Calculated properties

ZnCuTi [P4mm] / DFT-PBEsol (remark: without LO-TO splitting) / maximum zone-center phonon frequency (no LO-TO splitting): 246 cm⁻¹
HgMgTe<sub>2</sub> [P-4m2], -1% biaxial strain in the (001) plane / DFT-PBEsol (remark: without LO-TO splitting) / maximum zone-center phonon frequency (no LO-TO splitting): 254 cm⁻¹
Mn3Si2Al [Cmmm], on the lattice of Mn3Ga2Al / DFT-HSE06 (remark: doubtful; without LO-TO splitting) / maximum zone-center phonon frequency (no LO-TO splitting): 259 cm⁻¹
Sr2LuPO6 [Fm-3m], started as Fm-3m / DFT-r2SCAN (remark: without LO-TO splitting) / maximum zone-center phonon frequency (no LO-TO splitting): 845 cm⁻¹
TiMnF<sub>6</sub> [Fm-3m] / DFT-r2SCAN (remark: without LO-TO splitting) / maximum zone-center phonon frequency (no LO-TO splitting): 640 cm⁻¹
3R-NbS<sub>2</sub> / rVV10 (remark: without LO-TO splitting) / maximum zone-center phonon frequency (no LO-TO splitting): 370 cm⁻¹; vs observed: highest zone-centre phonon = 450 cm⁻¹ (3-layer polytype, Raman spectroscopy)
Mg2HgCd2S5 [I-4m2], at 1.5 GPa / DFT-PBEsol (remark: without LO-TO splitting) / maximum zone-center phonon frequency (no LO-TO splitting): 368 cm⁻¹
Ru<sub>3</sub>NbSi<sub>4</sub> [R3], on the lattice of NbCo3Si4 / DFT-r2SCAN (remark: without LO-TO splitting) / maximum zone-center phonon frequency (no LO-TO splitting): 513 cm⁻¹
V<sub>2</sub>CaO<sub>4</sub> [Fd-3m] / DFT-PBEsol (remark: without LO-TO splitting) / maximum zone-center phonon frequency (no LO-TO splitting): 628 cm⁻¹
MgPb2S2Se [I4/mmm], at 2 GPa / DFT-PBEsol (remark: without LO-TO splitting) / maximum zone-center phonon frequency (no LO-TO splitting): 282 cm⁻¹
TiNbCN [P2/m] / PET-OMat-S (machine-learned potential) (remark: without LO-TO splitting) / maximum zone-center phonon frequency (no LO-TO splitting): 641 cm⁻¹
Ba<sub>2</sub>SeH<sub>2</sub> [P-3m1] / r²SCAN+D4 (remark: without LO-TO splitting) / maximum zone-center phonon frequency (no LO-TO splitting): 761 cm⁻¹
Mg2Cd2ZnTe5 [R3m] / DFT-r2SCAN (remark: without LO-TO splitting) / maximum zone-center phonon frequency (no LO-TO splitting): 279 cm⁻¹
Ag<sub>5</sub>Hf [P4/mmm], +2% biaxial strain in the (001) plane / DFT-r2SCAN (remark: without LO-TO splitting) / maximum zone-center phonon frequency (no LO-TO splitting): 163 cm⁻¹
Ga<sub>3</sub>AlCaO<sub>7</sub> [P1] / DFT-HSE06 (remark: without LO-TO splitting) / maximum zone-center phonon frequency (no LO-TO splitting): 879 cm⁻¹
Ga<sub>2</sub>Ag<sub>2</sub>Sc [I4/mmm] / DFT-r2SCAN (remark: without LO-TO splitting) / maximum zone-center phonon frequency (no LO-TO splitting): 270 cm⁻¹